formula, space group, case, method, result, experiment
MgZnO2, R-3m, +3.6% shear strain between [11-20] and [1-100], DFT (PBEsol), calculated Eg 2.0 eV, "MgZnO2 (alloy, P63mc): band gap 4.5 eV (film)"
Cr2SbTe, P-6m2, +1.2% biaxial strain in the (0001) plane, AM05, V/N 20 Å³ per atom, -